CoNiSi$_{2}$ [P2$_{1}$]; DFT-PBE; N(E) within ~0.2 eV of E$_{F}$ 0.422 states/eV per atom
Bi$_{3}$SbTe$_{6}$, neutral Bi vacancy (site 1 of 3) in a sheet, 20-atom cell; DFT (LDA) (remark: doubtful); total magnetization of the cell 0.333 μB; maximum atom-resolved spin moment 0.134 μB
palladium diarsenide (PdAs$_{2}$) [I4/mmm]; PBE+D3(BJ); N(E) within ~0.2 eV of E$_{F}$ 0.411 states/eV per atom; ⟨v$_{F}$⟩ 7.914 10⁵ m/s
2H-gallium(III) antimonide(10-10) surface, 11.2 Å film; DFT (LDA); ionization potential (IP) 4.61 eV [observed: GaSb (F-43m): ionisation energy = 4.91 eV]
Cs$_{2}$NF, (100) thin film, about 7 Å thick (on the ordered crystal's own axes); DFT-PBEsol; ionization potential (IP) 4.10 eV
ScGaO$_{3}$ [R3c]; DFT-PBE; density 4.902 g/cm3; average nearest-neighbor distance 1.980 Å; unit-cell parameter a 5.229 Å; c-axis lattice parameter 13.96 Å; mean interatomic distance between gallium and its 6 nearest neighbouring atoms 2.053 Å
Nb5TeSeS2 [Cm, no. 8]; PET-OMat-S (machine-learned potential); bulk modulus K 110 GPa
PdZrWS6 [Cm]; r2SCAN+rVV10; N(E) within ~0.4 eV of E$_{F}$ 0.183 states/eV per atom
Si$_{9}$C(100) surface [Imm2], 7.3 Å film; DFT (LDA); N(E) within ~0.2 eV of E$_{F}$ 0.252 states/eV per atom
α-quartz silicon(IV) oxide(0001) surface [P3$_{2}$21], 7.4 Å film; DFT-PBE; CBM depth below vacuum 4.87 eV [observed: SiO2 (phase not stated): electron affinity = 0.9 eV]
MgZn$_{4}$S$_{5}$ [R3m]; DFT (LDA); unit-cell parameter a 3.786 Å; c-axis lattice parameter 46.57 Å
Hf$_{2}$ZrCN$_{2}$ [I4/mmm]; MACE-MPA-0 (machine-learned potential); enthalpy of formation -1.58 eV/atom
zinc-blende AlP [F-43m], (110) surface, 5.8 Å film; MS2; CBM depth below vacuum 5.12 eV
indium monoarsenide (InAs) [Pa-3]; PET-OMat-S+D3(BJ) (machine-learned potential); V/N 25.8 Å^3/atom [observed: InAs (F-43m): volume = 27.79 Å³/atom (diffraction)]
CuBi$_{2}$(101) surface [I4/mcm], 11.0 Å film; SevenNet-l3i5 (machine-learned potential); surface energy 0.29 J/m^2
Ga$_{2}$NAs [P3m1]; DFT (r2SCAN); N(E) within ~0.4 eV of E$_{F}$ 0.084 states/eV per atom